First-principles data

formula, symmetry, theory, bulk modulus [GPa], experiment
tetragonal barium molybdate, -, "AM05, under hydrostatic pressure", 57, "bulk modulus 56 GPa (scheelite, high-pressure synchrotron powder X-ray diffraction)"
strontianite (SrCO3), Pnma, "revPBE+D3, Reuss's bound, as under hydrostatic pressure", 55, bulk modulus 64 GPa (Brillouin scattering)
NdB6 (neodymium hexaboride), "Pm-3m, no. 221", PBE, 175, "bulk modulus 205 GPa (200 K, from elastic constants)"
H-phase Ti2AlN, -, LAK, 168, bulk modulus 176.3 GPa (ultrasonic pulse echo)